With WC, we obtain for trigonal PbGe8Si3 [P3m1, No. 156] a calculated band-gap energy of 0.00 eV.
With DFT-PBEsol, we obtain for tetragonal Zr2Si (dizirconium silicide) [I4/mcm, No. 140] a volume of 18.8 Å³ per atom. Experimentally, Zr2Si (I4/mcm) has a volume of 19.29 Å³/atom (diffraction).
Calculations on Mo2N [I41/amd] (+0.8% uniaxial strain along [110]) with PBEsol+DMFT yield a maximum PM-phase persistent d-shell moment of 0.118 μ_B, a largest instantaneous d-shell magnetic moment of 1.735 μ_B and a quasiparticle mass enhancement 1/Z of 1.147.
Calculations on tetragonal NiAg8 [I4/mmm, No. 139] with vdW-DF-cx (remark: doubtful: it includes the strain energy of another functional's geometry) yield a ΔE_f of 0.09 eV per atom.
Calculations on trigonal Mg3Zn3S4Se2 [P3m1, No. 156] with DFT (LDA) yield a calculated band-gap energy of 1.80 eV.
Calculations on orthorhombic ordered Mg1.5Zn0.5Au [Cmmm, No. 65] (-1% uniaxial strain parallel to [010]) with DFT-r2SCAN yield an elastic strain energy of 0.668 meV atom⁻¹ and a uniaxial tensile stress (negative in compression) of -1.063 GPa.
Calculations on NiNbGe2 [P4/nmm] (spins alternating (110) planes) with DFT-PBEsol yield a density ρ of 8.463 g/cm3 and an avg. NN distance r_NN of 2.506 Å.
With DFT-PBEsol, we obtain for monoclinic Y4PdO7 [C2/m, No. 12] a calculated band-gap energy of 0.48 eV.
Calculations on trigonal HfZrSnO6 [P3m1, No. 156] with MACE-MPA-0 (machine-learned potential) yield a G_Hill of 94.28 GPa, a Hill-averaged Young's modulus of 250.3 GPa, an elastic stiffness coefficient c11 of 374.6 GPa, an elastic stiffness coefficient c12 of 156.2 GPa, an elastic stiffness coefficient c13 of 208.3 GPa and an elastic stiffness coefficient c33 of 289.0 GPa.
With DFT-HSE06, we obtain for tetragonal La2CuIrAs2O2 [P-4m2, No. 115] a calculated band-gap energy of 0.00 eV.
Calculations on RuIrO4 [Cmmm] with DFT-PBEsol yield a volume of 10.4 Å³ per atom.
With TASK, we obtain for Sr3Al3Si2SbO14 [P321] a m_e* of 0.78 m_0.
Calculations on tetragonal Al5N2P2As [I-4m2, No. 119] with PET-OMat-S (machine-learned potential) yield a volume of 16.5 Å³ per atom.
Calculations on cubic Mn2CoMg [F-43m, No. 216] with DFT (LDA) (remark: not the ground state; doubtful) yield a net magnetic moment μ of 0.27 μB/atom.
Calculations on monoclinic Hf2S2SeTe [Cm, No. 8] (at p = 1 GPa) with r2SCAN+D3(BJ) yield a mean density of states in a window of roughly ±0.2 eV centred on E_F of 0.060 states/eV per atom.
With DFT-r2SCAN, we obtain for trigonal SrSbAsO6 [P-31c, No. 163] an onset energy of strong light absorption (abs. coeff. 10/μm) of 4.898 eV, a spectral reflectance at 589 nm of 9.084 %, a refractive index at 589 nm of 1.863, an imaginary part of the refractive index at 589 nm of 0.000, a refractive index at 193 nm of 1.878 and an imaginary part of the refractive index at 193 nm of 0.549.
With DFT-r2SCAN, we obtain for Ba3HfGeO7 [I4mm] a ΔE_f of -3.06 eV per atom.
With PET-OMat-S (machine-learned potential), we obtain for rhombohedral Sc8Ge4TeSe3 [R-3m, No. 166] a G_Hill of 40.25 GPa, a Hill-averaged Young's modulus of 101.2 GPa, an elastic stiffness coefficient c11 of 115.9 GPa, an elastic stiffness coefficient c12 of 41.02 GPa, an elastic stiffness coefficient c13 of 49.11 GPa and an elastic stiffness coefficient c33 of 114.8 GPa.
Calculations on monoclinic C8H2F4Se4 [C2/m, No. 12] (at p = 4.5 GPa) with r2SCAN+D4 (remark: doubtful) yield a hole effective mass m_h* harmonically averaged over directions of 2.953 m_0.
With TM, we obtain for TaW2S2Se4 [P3m1] a mean density of states in a window of roughly ±0.2 eV centred on E_F of 0.307 states/eV per atom.
With DFT-PBEsol, we obtain for trigonal Mg5ZnSe5Te [P3, No. 143] a calculated smallest direct gap of 2.114 eV.
With PBEsol+DMFT, we obtain for tetragonal Ca2Ni2O5 [P4/mmm, No. 123] a maximum PM-phase persistent d-shell moment of 0.513 μ_B, a largest instantaneous d-shell magnetic moment of 1.340 μ_B and a quasiparticle mass enhancement 1/Z of 2.911.
Calculations on orthorhombic MnCo2Ni5 [Cmmm, No. 65] with WC yield a net magnetic moment μ of 1.12 μB/atom.
Calculations on monoclinic Cd5ZnS2Te4 [Cm, No. 8] ((001)-plane biaxial strain: +3%) with DFT-HSE06 yield a longest Zn–neighbour distance in the first coordination sphere of 2.391 Å and a strain component in the direction normal to (001) of -2.220 %.